Computed values

HSE run on monoclinic UNa2O3 (C2/m, #12) finished: net moment = 0.33 μB per atom
PBEsol+SOC run on tetragonal CoAg (P4/mmm, #123) finished: net moment = 0.86 μB per atom
GGA-PBEsol run on PtFe15 (Pm-3m), +0.5% uniaxial strain along [001] finished: net moment = 2.22 μB per atom
GGA-PBEsol run on CuCo5 (Cmmm), +1.5% biaxial strain in the (100) plane finished: net moment = 1.35 μB per atom
GGA-PBEsol run on tetragonal AlFeHf2 (P4/mmm, #123), spin spiral, turn angle 120° (remark: doubtful) finished: net moment = 0.00 μB per atom
BEEF-vdW run on orthorhombic NiCo4 (Immm, #71), biaxial ε_∥ = +0.8%, (100) plane finished: net moment = 1.47 μB per atom
GGA-PBEsol run on orthorhombic TiMnAgS4 (Imma, #74), biaxial ε_∥ = +1.5%, (001) plane finished: net moment = 0.00 μB per atom
N12 run on Y2Ir2Co (Immm), at 15 GPa finished: net moment = 0.13 μB per atom
GGA-PBEsol run on double perovskite Ba2FeMoO6 (Fm-3m), -1.6% biaxial strain in the (110) plane finished: net moment = 0.40 μB per atom [experimental value: unstrained Ba2FeMoO6 (Fm-3m): saturation moment per atom = 0.36 μB (powder, SQUID magnetometry)]
r²SCAN run on NbTaCo10 (P312), at 1.5 GPa finished: net moment = 1.13 μB per atom
DFT-LDA run on monoclinic CoCaF5 (C2/m, #12) finished: net moment = 0.00 μB per atom
GGA-PBEsol run on CoCrRhSe4 (Cm), spins parallel finished: net moment = 0.39 μB per atom
HISS run on VFe5Al2 (R-3m) (remark: doubtful: the run may have ended in a false, metastable or unconverged electronic or spin state) finished: net moment = 0.60 μB per atom
HSE run on tetragonal MnTe (P4_2/mnm, #136) (remark: not the ground state) finished: net moment = 2.50 μB per atom
r²SCAN run on tetragonal Cu2TiSc (P4/mmm, #123) finished: net moment = 0.19 μB per atom
r2SCAN+rVV10 run on trigonal Ni3Co4Pt (P3m1, #156) finished: net moment = 1.23 μB per atom
OFR2 run on tetragonal MnAgCuCa2O2S2 (I-4m2, #119) finished: net moment = 0.44 μB per atom
GGA-PBEsol run on orthorhombic HgZn2Co3Zr3 (Amm2, #38), biaxial ε_∥ = -3%, (001) plane finished: net moment = 0.04 μB per atom
rev-vdW-DF2 run on monoclinic Sn2MoS4Se2 (C2/m, #12), biaxial ε_∥ = +1%, (001) plane finished: net moment = 0.09 μB per atom
GGA-PBEsol run on cubic PtMn3 (Pm-3n, #223), up-up-down spin configuration finished: net moment = 0.32 μB per atom
GGA-PBEsol run on Co5PdPt2 (R3m), on the lattice of Co5PdNi2 finished: net moment = 1.06 μB per atom
PBEsol+SOC run on tetragonal MnYC (P4_2/mmc, #131) (remark: not the ground state) finished: net moment = 0.79 μB per atom
GGA-PBEsol run on monoclinic wolframite-type WCuO4 (remark: not the ground state) finished: net moment = 0.17 μB per atom
GGA-PBEsol run on Hf4Mn2Fe3Co3 (P-1) (remark: doubtful) finished: net moment = 0.61 μB per atom